Simulation summary

[SevenNet-0 (machine-learned potential)] TiSe (Pnma), -1.2% biaxial strain in the (001) plane: atomic volume = 17.4 Å³/atom; vs experiment: unstrained TiSe (Pnma): volume = 17.56 Å³/atom (diffraction)